crystal  symmetry  system  method  remark  result  lab value
layered hexagonal (held flat) Al0.67Sc0.33N with Zn on 4.17% of the cation sites and Ti on 4.17% of the cation sites  -  stress-free, one quasi-random Al28Sc16Ti2Zn2N48 cell  r²SCAN  not checked against measurements  lattice constant a 3.446 Å; lattice constant c 4.308 Å  -
scandium-doped wurtzite AlN (33.3% of cation sites)  -  (0001) thin film under +1% biaxial strain, one quasirandom Al32Sc16N48 supercell  DFT-LDA  not checked against measurements  lattice constant a 3.278 Å; lattice constant c 4.839 Å  -
layered hexagonal phase of Al0.67Sc0.33N with a lanthanum cation fraction of 16.7%, constrained to stay flat  -  wz (0001) in-plane lattice, ε∥ = +3%, 1 SQS, Al24Sc16La8N48  DFT-LDA  not checked against measurements  lattice constant a 3.493 Å; lattice constant c 4.567 Å  -
hexagonal wurtzite Al0.67Sc0.33N with a cation-site Mg fraction of 4.17% and an anion-site O fraction of 4.17%  -  zero stress, one Al30Sc16Mg2N46O2 special quasirandom structure (SQS)  DFT-LDA  not checked against measurements  lattice constant a 3.266 Å; lattice constant c 4.867 Å  -
erbium-doped wurtzite AlN (41.7% of cation sites)  -  zero stress, one Al28Er20N48 special quasirandom structure (SQS)  r²SCAN  not checked against measurements  lattice constant a 3.400 Å; lattice constant c 5.209 Å  -
Hf-doped wurtzite ZnO with Hf on 4.17% of cation sites and charge-compensating vacancies on 4.17% of cation sites  -  zero stress, one Zn44Hf2O48 special quasirandom structure (SQS)  HSE  not checked against measurements  lattice constant a 3.271 Å; lattice constant c 5.181 Å  -
magnesium-doped wurtzite ZnO (50% of cation sites)  -  zero stress, one Zn24Mg24O48 special quasirandom structure (SQS)  HSE  not checked against measurements  lattice constant a 3.260 Å; lattice constant c 5.158 Å  -
perovskite-phase BaTiO3 with Ca occupying 3 of the Ba sites in 8 formula units  -  single SQS, fully relaxed, space group Pmm2, pseudocubic a ≤ b ≤ c  DFT-LDA  not checked against measurements  lattice constant a 3.868 Å; lattice constant b 3.872 Å; lattice constant c 3.976 Å; volume per formula unit 59.55 Å³  -
wurtzite AlN with B on 2.08% of the cation sites  -  stress-free, one quasi-random Al47BN48 cell  HSE  not checked against measurements  lattice constant a 3.094 Å; lattice constant c 4.951 Å  -
Rb2Au3  Immm  lattice parameters a < b < c  r²SCAN  -  lattice constant a 4.995 Å; lattice constant b 5.510 Å; lattice constant c 10.589 Å  a = 4.942, b = 5.442, c = 10.601 Å (diffraction, on the paper's own axes)
rock salt Al0.75Sc0.25N with O on 6.25% of the anion sites and compensating vacancies on 2.08% of the cation sites  -  stress-free, one quasi-random Al35Sc12N45O3 cell  DFT-LDA  not checked against measurements  lattice constant a 4.133 Å  -
8-formula-unit anatase TiO2 cell containing 1 Pb_Ti and 2 F_O  -  lowest-energy configuration in the search, zero-stress geometry, symmetry P-42m, a ≤ b along the parent anatase axes  r²SCAN+rVV10  not checked against measurements  lattice constant a 3.788 Å; lattice constant b 3.788 Å; lattice constant c 10.560 Å; volume per formula unit 37.88 Å³  -
cation-codoped polar orthorhombic ZrO2 containing Y (6.25% of cation sites) and Ta (6.25% of cation sites)  -  (001) thin film under -2% biaxial strain, one quasirandom Zr28Y2Ta2O64 supercell  r²SCAN  not checked against measurements  lattice constant a 5.184 Å; lattice constant b 4.978 Å; lattice constant c 5.173 Å  -
silicon-doped rocksalt GaN, dopant site fraction 12.5%, compensating cation-vacancy site fraction 4.17%  -  zero stress, one Ga40Si6N48 special quasirandom structure (SQS)  r²SCAN  not checked against measurements  lattice constant a 4.187 Å  -
polar orthorhombic (Pca21) Hf0.5Zr0.5O2 with Er on 6.25% of the cation sites and compensating vacancies on 1.56% of the O sites  -  (111) thin film under -2% biaxial strain, one quasirandom Hf15Zr15Er2O63 supercell  GGA-PBEsol  not checked against measurements  lattice constant a 5.201 Å; lattice constant b 5.016 Å; lattice constant c 5.063 Å  -
polar orthorhombic (Pca21) ZrO2 with uncompensated vacancies on 1.56% of the O sites  -  (001) film at -2% biaxial strain, Zr32O63 cell  r²SCAN  not checked against measurements  lattice constant a 5.178 Å; lattice constant b 4.971 Å; lattice constant c 5.158 Å  -